LuSc₃Ga₂Al₂O₁₂ (R3, no. 146)
functional: DFT-PBE
unit-cell parameter a: 5.201 angstrom
lattice constant c: 27.35 angstrom
volumetric mass density: 5.405 g/cm^3
⟨dNN⟩: 1.960 angstrom
d_min(Al–first shell): 1.874 angstrom
longest Al bond length in the first coordination shell: 2.013 angstrom

ScNbMo₂Fe₂ (Imm2, no. 44), +1% strain along [010], no Poisson relaxation
functional: DFT-PBE
N(E) within ~0.2 eV of EF: 1.034 states/eV per atom
total energy per atom referenced to zero strain: 1.439 meV/atom
uniaxial stress (tension positive): 3.179 GPa

HfTiTa2Si4 (Pmm2)
functional: DFT-r2SCAN
calculated bandgap: 0.00 eV

Mg₂MnGaAl₂ (C2/m, no. 12)
functional: DFT-PBE
maximum local spin moment: 2.000 μ_B

HfZr₃Se₈ (I-42m, no. 121)
functional: DFT-r2SCAN
calculated bandgap: 0.88 eV

TlInV₄O₉ (C2/m, no. 12)
functional: PBE+U
unit-cell parameter a: 19.54 angstrom
unit-cell edge length b: 3.885 angstrom
lattice constant c: 11.90 angstrom
β angle of the conventional unit cell: 109.4 degrees

InGaN₂ (P-4m2, no. 115)
functional: DFT-PBEsol
B0: 158 GPa

Ca₄In₂Mn₂O₁₁ (P4/mmm, no. 123)
functional: DFT-PBEsol
remark: not the ground state
N(E) within ~0.4 eV of EF: 0.131 states/eV per atom
spin polarization near the Fermi level: 86.20 %
maximum local spin moment: 2.604 μ_B

silicon(IV) oxide (R32, no. 155)
functional: PET-OMat-S (machine-learned potential)
elastic stiffness coefficient c44: 41.36 GPa
νH: 0.313
polycrystalline longitudinal elastic wave velocity vl: 7.080 km s⁻¹
speed of sound (shear waves, polycrystal): 3.695 km s⁻¹
Debye temperature from elastic wave velocities: 484.4 K
expt.: SiO2 (amorphous): transverse speed of sound = 3.76 km/s; SiO2 (amorphous, vitreous): Poisson's ratio = 0.17 (298 K); SiO2 (quartz, P3121): longitudinal speed of sound = 6.05 km/s (isotropic average), Debye temperature = 560 K (single crystal, low-temperature limit)

YAl₄N₅ (R-3m, no. 166)
functional: SevenNet-0 (machine-learned potential)
shear modulus (VRH average): 80.83 GPa
Young's modulus E in the Hill approximation: 216.7 GPa
elastic stiffness coefficient c11: 347.4 GPa
elastic stiffness coefficient c12: 176.7 GPa
elastic stiffness coefficient c13: 110.6 GPa
elastic stiffness coefficient c33: 565.2 GPa

Fe₄Ni (Fmmm, no. 69), under biaxial strain of +2% in the (001) plane
functional: DFT-PBEsol
net spin moment: 1.97 μ_B/atom
expt.: unstrained Fe0.8Ni0.2 (alloy): saturation moment per atom = 2.22 μB

GaTe, sheet
functional: DFT-PBE
⟨dNN⟩: 2.589 angstrom
vertical distance between the top and bottom atoms: 5.014 angstrom
unit-cell parameter a: 4.138 angstrom
mean distance d_avg of the 3 nearest atoms from the Te site: 2.707 angstrom

InGaAl2N4 (P-42m)
functional: GW (G₀W₀@PBE)
calculated bandgap: 2.66 eV

MnTe (P63/mmc)
functional: DFT-PBEsol
formation energy per atom: -0.03 eV atom⁻¹
expt.: formation enthalpy = -109 kJ/mol, or -0.563 eV per atom (at 298 K, from electromotive forces at 300–450 K)

FeCoPdCu (Pmmm, no. 47), under biaxial strain of -3% in the (001) plane
functional: LAK
net spin moment: 1.32 μ_B/atom

PbSiGe₂ (P3m1, no. 156)
functional: DFT-PBEsol
remark: doubtful: it includes the strain energy of another functional's geometry
formation energy per atom: 0.25 eV atom⁻¹